DFT results

compound; space group; functional; result; experimental value
orthorhombic lithium thiogallate; -; PBEsol; theoretical least direct gap 3.03 eV; band gap 4.15 eV
cubic cobalt disulfide; Pa-3; BLYP; energy of formation -0.25 eV/atom; formation enthalpy -153.1 kJ/mol, or -0.5289 eV/atom (298 K)